r2SCAN predicts that bismuth oxide (space group P$\bar{4}$b2, No. 117) has a formation energy of -1.05 eV per atom. In experiments on Bi2O3 (P21/c), the formation enthalpy is -578 kJ/mol (298 K). PBEsol predicts that CaZn$_{4}$Cu (space group Cmmm, No. 65) (+1.5% (001) biaxial strain) has a lattice constant a of 5.346 Å, a lattice constant b of 9.110 Å, a lattice constant c of 4.106 Å, a density of 6.064 g/cm³, a mean distance to the nearest neighbour of 2.623 Å and a shortest distance from Ca to its first shell of neighbours of 3.036 Å. PBEsol gives hafnium titanate (space group Pnc2, No. 30) (+1.2% (001) biaxial strain) a hole mass (harmonic mean over directions) of 1.547 m_e, an energy relative to the unstrained cell of 3.632 meV/atom and a mean in-plane stress, positive in tension of 4.314 GPa. PBE gives L12 LaPd$_{3}$ (space group Pm$\bar{3}$m, No. 221) a density of 10.05 g/cm³, a mean distance to the nearest neighbour of 2.991 Å, a lattice constant a of 4.230 Å and a mean distance from the La site to its 12 nearest neighbours of 2.991 Å. Experiment gives it a = 4.234 Å (diffraction). LDA gives trigonal selenium (remark: doubtful: it includes the strain energy of another functional's geometry) an energy relative to the C2/m structure of -44.23 meV/atom. PBEsol gives TiVO4 (space group I-4m2) (started as Imm2) a density of states within about 0.4 eV of the Fermi level of 0.446 states/eV per atom, a spin polarisation near the Fermi level of 83.77 %, a largest spin moment on one atom of 0.714 μB and an energy relative to the P-421m structure of 14.22 meV/atom. HSE06@PBE gives an ultrathin sheet of indium monofluoride a calculated band gap of 2.44 eV. PBEsol gives TiIrCo2Si4 (space group Pm) (at 4 GPa) a volume of 12.1 Å³ per atom. PBEsol gives rubidium lead iodide (space group Pm$\bar{3}$m, No. 221) (at a pressure of 2 GPa) a calculated band gap of 0.80 eV. r2SCAN+D3(BJ) predicts that Pt$_{2}$TeSe$_{3}$ (space group P2/m, No. 10) (biaxially strained by +2% in the (001) plane, cell otherwise fixed) has an energy relative to the unstrained cell of 12.18 meV/atom and a mean in-plane stress, positive in tension of 4.319 GPa. PBE0@PBE predicts that Ga2AlP3 (space group P3m1) (+2.4% biaxial strain in the (0001) plane) has a calculated band gap of 2.68 eV. PBE predicts that Co$_{10}$NiIr (space group P3m1, No. 156) has a density of 10.25 g/cm³, a mean distance to the nearest neighbour of 2.466 Å, a lattice constant a of 2.547 Å, a lattice constant c of 24.23 Å and a mean distance from the Ir site to its 12 nearest neighbours of 2.590 Å. WC gives WMoRhCo (space group Pmmm) (at 7.5 GPa) a density of states within about 0.2 eV of the Fermi level of 0.551 states/eV per atom and a mean Fermi velocity of 5.946 10⁵ m/s. LDA gives PtCuSn$_{2}$ (space group P$\bar{3}$m1, No. 164) (+1% (0001) biaxial strain) a strain normal to the (0001) plane of -0.816 %. MACE-MPA-0 (machine-learned potential) gives IrCuAl$_{2}$ (space group P4/mmm, No. 123) a shear modulus (Hill average) of 68.00 GPa, a Young's modulus (Hill average) of 181.1 GPa, an elastic constant C11 of 223.7 GPa, an elastic constant C12 of 154.4 GPa, an elastic constant C13 of 150.4 GPa and an elastic constant C33 of 254.6 GPa. PBE gives Ru$_{4}$GeSi (space group P$\bar{6}$m2, No. 187) a net magnetic moment of 0.07 μB per atom. HSE06 predicts that CuGaCl$_{4}$ (space group Cmmm, No. 65) (at a pressure of 6 GPa) has a calculated band gap of 1.73 eV. PBE predicts that cobalt(II) telluride (space group P6$_{3}$/mmc, No. 194) (-1.5% (0001) biaxial strain) (remark: without LO-TO splitting) has a highest zone-center phonon frequency of 216 cm⁻¹. RPBE predicts that wüstite (iron(II) oxide) has a net magnetic moment of 2.00 μB per atom. vdW-DF-cx gives Be$_{5}$Zr (space group P6/mmm, No. 191) a density of states within about 0.2 eV of the Fermi level of 0.257 states/eV per atom. PBEsol gives WReO6 (space group P4/mmm) a density of 7.122 g/cm³, a mean distance to the nearest neighbour of 1.886 Å, a lattice constant a of 3.787 Å, a lattice constant c of 7.577 Å and a mean distance from the Re site to its 6 nearest neighbours of 1.887 Å. MACE-MPA-0 (machine-learned potential) predicts that NbCo (space group Pm$\bar{3}$m, No. 221) (-0.5% uniaxial strain parallel to [111]) has a volume of 14.6 Å³ per atom. LDA predicts that Mo$_{3}$Ag (space group P2/m, No. 10) has a formation energy of 0.37 eV per atom. PET-OMat-S (machine-learned potential) gives Sn$_{2}$C$_{3}$Si$_{3}$ (space group Pm, No. 6) a formation energy of 0.69 eV per atom.